GGA-PBEsol predicts that SmCoSi (space group P4/nmm) (at p = 3 GPa) has a total magnetic moment per atom of 2.00 Bohr magnetons per atom. HSE predicts that Mg3HfCo8 (space group P3m1) has a total magnetic moment per atom of 1.09 Bohr magnetons per atom. GGA-PBEsol predicts that IrNi6Au (space group P4/mmm) has a total magnetic moment per atom of 0.34 Bohr magnetons per atom. Experimentally, MnGe (cubic B20 (FeSi type), P213) has a saturation moment per atom of 1 μB (ceramic, high-field magnetisation). WC predicts that MnGe (space group P6/mmm) (FM) has a total magnetic moment per atom of 0.97 Bohr magnetons per atom. r²SCAN+SOC gives TaV3O8 (space group R-3) a total magnetic moment per atom of 0.33 Bohr magnetons per atom. r²SCAN gives Co3Al4 (space group I4/mmm) a total magnetic moment per atom of 0.52 Bohr magnetons per atom. HSE predicts that ZnNi5 (space group Cmmm) has a total magnetic moment per atom of 0.57 Bohr magnetons per atom. GGA-PBEsol predicts that Fe2Pt2Ni3 (space group Cmmm) (+1% uniaxial strain parallel to [100]) has a total magnetic moment per atom of 1.15 Bohr magnetons per atom. vdW-DF-cx predicts that TaCoPtAl (space group F-43m) has a total magnetic moment per atom of 0.29 Bohr magnetons per atom. OFR2 gives NbMoGa6 (space group P4/mmm) a total magnetic moment per atom of 0.10 Bohr magnetons per atom. GGA-PBEsol gives Ti2Co4CuAg (space group P4/mmm) (at p = 10 GPa) a total magnetic moment per atom of 0.19 Bohr magnetons per atom. r²SCAN gives SrMoFeP2 (space group I-4m2) (UUD spin structure) a total magnetic moment per atom of 0.17 Bohr magnetons per atom. r²SCAN gives MnNi4Au (space group P-1) (same cell size and shape as MnPd4Au) a total magnetic moment per atom of 0.45 Bohr magnetons per atom. MGGAC predicts that U2PdC2 (space group I4/mmm) has a total magnetic moment per atom of 0.68 Bohr magnetons per atom. GGA-PBEsol predicts that Cr3Al2B2 (space group Cmmm) (remark: not the ground state) has a total magnetic moment per atom of 0.37 Bohr magnetons per atom. rSCAN gives Sr2CrNbO6 (space group Fm-3m) (FM) a total magnetic moment per atom of 0.30 Bohr magnetons per atom. TM gives TiTaNbCo (space group F-43m) (on the lattice of TiTaMoCo) a total magnetic moment per atom of 0.00 Bohr magnetons per atom. r²SCAN gives K2Pd2CoS4 (space group Fmmm) (collinear AFM, moments changing sign from one (001) plane to the next) a total magnetic moment per atom of 0.00 Bohr magnetons per atom. MS2 gives TiFeBC (space group P4/nmm) (remark: not the ground state) a total magnetic moment per atom of 0.34 Bohr magnetons per atom. PBEsol+SOC gives cubic CaRuO3 (space group Pm-3m) a total magnetic moment per atom of 0.27 Bohr magnetons per atom. AM05 gives VTi2Si2C5 (space group P3m1) a total magnetic moment per atom of 0.00 Bohr magnetons per atom. HSE03 predicts that CeSn (space group I4_1/amd) (remark: doubtful: the run may have ended in a false, metastable or unconverged electronic or spin state) has a total magnetic moment per atom of 0.56 Bohr magnetons per atom. LDA predicts that MnRu2As (space group P4/mmm) (UUD spin structure) has a total magnetic moment per atom of 0.27 Bohr magnetons per atom. PBEsol+SOC predicts that MnNi7 (space group Fm-3m) (at p = 4 GPa) has a total magnetic moment per atom of 0.95 Bohr magnetons per atom. vdW-DF-cx gives TiWMoCo (space group Imm2) a total magnetic moment per atom of 0.32 Bohr magnetons per atom. SCAN predicts that CoTiCl6 (space group R-3) has a total magnetic moment per atom of 0.38 Bohr magnetons per atom. SOGGA gives MnAg3 (space group P4/mmm) a total magnetic moment per atom of 0.00 Bohr magnetons per atom. r²SCAN gives Ta3NbCo8Ga4 (space group Pm-3m) (collinear AFM, moments changing sign from one (001) plane to the next) a total magnetic moment per atom of 0.00 Bohr magnetons per atom. In the lab, unstrained CoPt (P4/mmm) shows a net moment of 1.2 μB/atom. HSE gives fct CoPt (-2.25% equibiaxial strain in (001)) a total magnetic moment per atom of 1.23 Bohr magnetons per atom. GGA-PBEsol predicts that Hf5Mn4Fe (space group P4/mmm) has a total magnetic moment per atom of 0.26 Bohr magnetons per atom. Experimentally, unstrained FeCr2S4 (spinel, Fd-3m) has a saturation moment per atom of 0.214 μB. GGA-PBEsol gives FeCr2S4 (space group Fd-3m) (-0.5% uniaxial strain parallel to [001]) a total magnetic moment per atom of 0.29 Bohr magnetons per atom. r²SCAN+SOC predicts that PbMn2Cl6 (space group P-31m) has a total magnetic moment per atom of 1.11 Bohr magnetons per atom.